First-principles data

hexagonal tin ditelluride (space group P63mc, No. 186), ε_[0001] = -3%, uniaxial
functional: rev-vdW-DF2
remark: doubtful: it relaxed to a cell whose proportions differ from the given one's by over 8%
V/N: 31.2 Å³/atom

rhombohedral Hf2MnCo3 (space group R-3m, No. 166), biaxially strained by -1.5% in the (0001) plane
functional: WC
net spin moment: 0.36 μB/atom

MgCr5Se8 (space group F-43m)
functional: PET-OMat-S (machine-learned potential)
bulk modulus: 67 GPa

monoclinic arsenic triselenide (space group C2/m, No. 12), ε_[010] = +2%, uniaxial
functional: HSE06+D3
V/N: 24.2 Å³/atom
observed: unstrained As2Se3 (C2/m): volume = 23.13 Å³/atom (diffraction)

monoclinic MgCo2AsP (space group Cm, No. 8)
functional: TM
DOS within ~0.4 eV of EF: 0.546 states/eV per atom

monoclinic K4NiPdS4 (space group C2/m, No. 12), biaxially strained by -3.6% in the (001) plane
functional: HSE06
largest Pd–ligand distance in the first coordination shell: 2.365 Å
out-of-plane strain ε⊥ for the (001) orientation: 2.587 %

trigonal PtSSe (space group P3m1, No. 156), (0001)-plane biaxial strain: +3%, cell clamped out of plane
functional: rev-vdW-DF2
calculated energy band gap: 0.00 eV

tetragonal CaPt2ZnSi (space group P4/nmm, No. 129)
functional: PET-OMat-S (machine-learned potential)
remark: without LO-TO splitting
top zone-centre optical mode: 395 cm^-1

PdAu5Ag4 (space group Cmmm)
functional: WC
formation enthalpy: -0.07 eV per atom

tetragonal Cd4MnSe4Te (space group I-4, No. 82)
functional: HSE06
length of lattice vector a: 9.771 Å
unit cell dimension c: 6.180 Å
theoretical density: 5.336 g cm⁻³
mean NN distance: 2.635 Å

orthorhombic Au3Ag2Zn (space group Cmmm, No. 65), ε_[100] = -0.5%, uniaxial
functional: r²SCAN
length of lattice vector a: 4.106 Å
unit-cell parameter b: 12.45 Å
unit cell dimension c: 7.915 Å
theoretical density: 14.31 g cm⁻³
mean NN distance: 2.804 Å
d_min(Ag–first shell): 2.807 Å

tetragonal CaCuFeGe2 (space group I-4m2, No. 119)
functional: PET-OMat-S (machine-learned potential)
remark: not the ground state; without LO-TO splitting
top zone-centre optical mode: 246 cm^-1